Simulation summary

formula & symmetry & measured & theory & calculated band gap [eV] \\
\hline
Be3(BO3)(CO3)(OH) & P21 & - & HSE06 & 7.00 \\
Mo4Te3 & P4/nmm & - & r2SCAN+rVV10 & 0.00 \\
Rb2SrMn4P4 & Amm2 & - & HSE06 & 1.07 \\
K3P11 & Pbcn & - & HSE06 & 2.59 \\
MgTe2I6 & Fddd & - & HSE06 & 1.09 \\
Na2HgTe2 & I-42d & - & HSE06 & 1.49 \\
V3Mn6AlSi2 & Immm & - & r2SCAN & 0.00 \\
Ti2Si2O7 & P-1 & - & r2SCAN+U & 2.08 \\
NbInSn & Fdd2 & - & r2SCAN & 0.00 \\
TiGe3N5 & R-3m & - & r2SCAN & 1.12 \\
CuGe2N3 & Cmc2_1 & - & r2SCAN & 1.29 \\
CdZnTe2 & P-4m2 & - & GW (G₀W₀@HSE06) & 2.23 \\
K10MgSc8GeS20 & P2 & - & GW (G₀W₀@r2SCAN) & 2.36 \\
Li23(O2)24 & C2/m & - & HSE06 & 0.14 \\
niobium dioxyfluoride & R3 & NbO2F (alloy, Pm-3m): band gap 3.2 eV & DD-RSH-CAM with spin-orbit coupling & 7.29 \\
AcTiO3 & Pnma & - & r2SCAN+U & 0.96 \\
SbAsS3 & P21/c & SbAsS3 (amorphous): optical gap 1.93 eV (film, 298 K, indirect allowed Tauc fit, as-prepared, optical transmission) & HSE06 & 2.44 \\
Cu4Si3 & I-4m2 & - & r2SCAN & 0.00 \\
Ga2N & P2_1 & - & r2SCAN & 0.00 \\
Y2MgCrC2N2 & P6_3/mmc & - & PBEsol & 0.00 \\
calcium carbonate & C222_1 & - & DD-r2SCANH & 9.71 \\
CdBr2Cl3 & P-1 & - & r2SCAN+rVV10 & 1.67 \\
SiI4 & I-42m & - & HSE06 & 3.53 \\
NaCaBi & P4/nmm & - & HSE06 & 0.65 \\